DFT results

formula  symmetry  method  result  experimental value
Pb2NbO2(SeO3)2Cl  P21  vdW-DF2  unit-cell parameter a 8.814 Å; b 5.569 Å; lattice parameter c 11.035 Å; lattice parameter β 111.93 degrees  -
sigma-Ta₂Al  -  optB88-vdW  unit-cell parameter a 9.918 Å; lattice parameter c 5.208 Å  a = 9.828, c = 5.232 Å (Nb2Al type)
antifluorite magnesium germanide  -  DFT (PBEsol)  unit-cell parameter a 6.362 Å  a = 6.38 Å (300 K)
PtTe  R-3m  vdW-DF-cx  unit-cell parameter a 3.973 Å; lattice parameter c 19.905 Å  a = 3.958, c = 19.819 Å (295 K, powder X-ray diffraction)